formula	symmetry	case	functional	remark	highest zone-center phonon frequency [cm⁻¹]	experimental value
FeSb₂	I4/mcm, #140	with the lattice vectors of FeBi₂	r²SCAN	without LO-TO splitting	105	unstrained FeSb2 (orthorhombic Pnnm): highest zone-centre phonon 276.9 cm⁻¹ (single crystal, 5 K, infrared reflectance)